DFT results

CF on SnSe2
functional: HSE06 with r2SCAN's spin-orbit shift
theoretical Eg(bottom layer): 1.45 eV
theoretical Eg(top layer): 4.91 eV

NiSi2 contact on BP(110)
functional: r2SCAN with HSE06 band edges
remark: this method failed a lab check: a barrier's change between two contacts on one III–V crystal; this method failed a lab check: a barrier's change between two nitrides or other such compounds on Si or Ge
n-type SBH: 1.07 eV
p-type SBH: 0.874 eV

Mo0.75W0.25S2 on MoSTe
functional: r2SCAN+rVV10
E_bind: 18.0 meV/Å²
interlayer distance d: 3.67 Å
interface dipole energy: 0.118 eV

TiO2(100) (rutile structure) with a Fe(110) overlayer
functional: r2SCAN+rVV10
equilibrium interfacial distance d0: 1.38 Å

monoclinic Nb2Se3(10-1)/sillenite Bi12GeO20(100) interface
functional: r2SCAN+rVV10 with HSE06 band edges
remark: this method failed a lab check: a barrier's change between two metals on one substrate
n-type SBH: 0.813 eV
p-type SBH: 2.56 eV

Fm-3m LiF(100) on F-43m BN(110)
functional: r2SCAN+rVV10 with HSE06 band edges
band offset VBM(film) − VBM(substrate): -2.74 eV
band offset CBM(film) − CBM(substrate): 3.31 eV

C2/c BiO2(100) on P-43m Cu3VS4(100)
functional: r2SCAN+rVV10 with HSE06 band edges
band offset VBM(film) − VBM(substrate): -1.29 eV
band offset CBM(film) − CBM(substrate): -0.985 eV

monoclinic Sc2O3
functional: DFT-r2SCAN
K0: 190 GPa
measured: Sc2O3 (Ia-3): bulk modulus 188 GPa (isothermal)

tetragonal TiAl(110)/tetragonal CsAgO(110) interface
functional: r2SCAN+rVV10 with HSE06 band edges
remark: this method failed a lab check: a barrier's change between two metals on one substrate
n-type SBH: 0.547 eV
p-type SBH: 2.19 eV

Pbcn MgNb2O6(100) on Cmcm Ta3N5(110)
functional: r2SCAN+rVV10
separation work: 1.47 J/m²
shortest nearest-neighbor distance across the interface: 2.11 Å
interface dipole potential: -1.51 eV

δ-NbN(100) on tetragonal Sr4As2O(001)
functional: r2SCAN+rVV10
remark: this method failed a lab check: work of separation
separation work: 0.857 J/m²

Ru contact on Cd2SeTe(110)
functional: r2SCAN with HSE06 band edges
remark: this method failed a lab check: a barrier's change between two contacts on one III–V crystal; this method failed a lab check: a barrier's change between two nitrides or other such compounds on Si or Ge
n-type SBH: -0.108 eV
p-type SBH: 1.20 eV

MoCoP2 (No. 194)
functional: DFT-r2SCAN
magnetic moment per atom: 0.0 μB per atom

junction between ZnTe and CdSe, coherently strained to (001)-oriented CdSe
functional: HSE06 + spin-orbit coupling
band offset CBM(second layer) − CBM(first layer): -1.34 eV
band offset VBM(first layer) − VBM(second layer): 0.780 eV
theoretical Eg(first layer): 1.95 eV
theoretical Eg(second layer): 1.39 eV
measured: the interface of ZnTe with CdSe: conduction band offset 1.35 eV (ZnTe's edge is the higher, film), valence band offset 0.7 eV (ZnTe's edge is the higher, derived from conduction offset and gaps)

L12 VIr3(100) on spinel MgIn2S4(100)
functional: r2SCAN+rVV10
remark: this method failed a lab check: work of separation
separation work: 2.75 J/m²

monoclinic TaAs2(100) on monoclinic Ba2Bi2O5(10-1)
functional: r2SCAN+rVV10
shortest nearest-neighbor distance across the interface: 1.82 Å
interface dipole potential: 2.23 eV

junction between In0.5625Ga0.4375As0.25P0.75 and In0.5625Al0.25Ga0.1875As, coherently strained to (001)-oriented InP
functional: HSE06 + spin-orbit coupling
band offset CBM(second layer) − CBM(first layer): -0.115 eV
band offset VBM(first layer) − VBM(second layer): -0.0813 eV
theoretical Eg(first layer): 1.18 eV
theoretical Eg(second layer): 0.981 eV

tetragonal SrGa4(103) on anti-PbCl2-type Cs2S(101)
functional: r2SCAN+rVV10
shortest nearest-neighbor distance across the interface: 2.34 Å
interface dipole potential: 2.54 eV

I4/mmm Rb2CaH4(001) on Fm-3m KCl(100)
functional: r2SCAN+rVV10 with HSE06 band edges
band offset VBM(film) − VBM(substrate): 1.79 eV
band offset CBM(film) − CBM(substrate): -0.377 eV

Ti5Si3 (No. 193)
functional: DFT-r2SCAN
magnetic moment per atom: 0.0 μB per atom

AlAs/AlAs0.625Sb0.375 on AlAs0.8125Sb0.1875(001)
functional: HSE06 + spin-orbit coupling
band offset CBM(second layer) − CBM(first layer): 0.129 eV
band offset VBM(first layer) − VBM(second layer): -0.530 eV
theoretical Eg(first layer): 1.84 eV
theoretical Eg(second layer): 1.44 eV

I4/mcm Fe2B(101) on P63/mmc NiSb(10-10)
functional: r2SCAN+rVV10
separation work: 2.25 J/m²
shortest nearest-neighbor distance across the interface: 1.97 Å
Φ(film) − Φ(substrate): -0.537 eV

P42/mnm MoO2(100) on R32 Ni3S2(10-11)
functional: r2SCAN+rVV10
separation work: 0.655 J/m²
shortest nearest-neighbor distance across the interface: 1.92 Å
Φ(film) − Φ(substrate): 1.46 eV

Im-3m Li(100) on P63/mmc NiSb(10-10)
functional: r2SCAN+rVV10
separation work: 1.91 J/m²
shortest nearest-neighbor distance across the interface: 2.50 Å
Φ(film) − Φ(substrate): -1.66 eV

orthorhombic FeP2(101) on cubic InP(100)
functional: r2SCAN+rVV10
shortest nearest-neighbor distance across the interface: 2.12 Å
interface dipole potential: -0.728 eV

cubic SiGe(110) on orthorhombic Gd3NbO7(100)
functional: r2SCAN+rVV10
separation work: 1.52 J/m²
shortest nearest-neighbor distance across the interface: 1.64 Å
interface dipole potential: 3.32 eV

I4/mcm Ta2Ni(211) on Fm-3m CaF2(111)
functional: r2SCAN+rVV10 with HSE06 band edges
remark: this method failed a lab check: a barrier's change between two metals on one substrate
n-type SBH: 2.87 eV
p-type SBH: 6.63 eV

orthorhombic Ru4Si3(010) on monoclinic TiS3(001)
functional: r2SCAN+rVV10
shortest nearest-neighbor distance across the interface: 2.35 Å
interface dipole potential: -0.0119 eV

fcc Ni(100)/aragonite-type NdBO3(101) interface
functional: r2SCAN+rVV10 with HSE06 band edges
remark: this method failed a lab check: a barrier's change between two metals on one substrate; 4f levels left out
n-type SBH: 2.74 eV
p-type SBH: 3.68 eV

cubic SrTiO3(110) on cubic ZnSe(110)
functional: r2SCAN+rVV10
separation work: 1.07 J/m²
shortest nearest-neighbor distance across the interface: 2.00 Å
interface dipole potential: -1.70 eV

η-Hf3N2 (R-3m)
functional: DFT-r2SCAN
cell volume per atom: 14 Å^3/atom

fluorite-type NiSi2(110) on cubic CdTe(110)
functional: r2SCAN+rVV10
shortest nearest-neighbor distance across the interface: 2.65 Å
interface dipole potential: 0.280 eV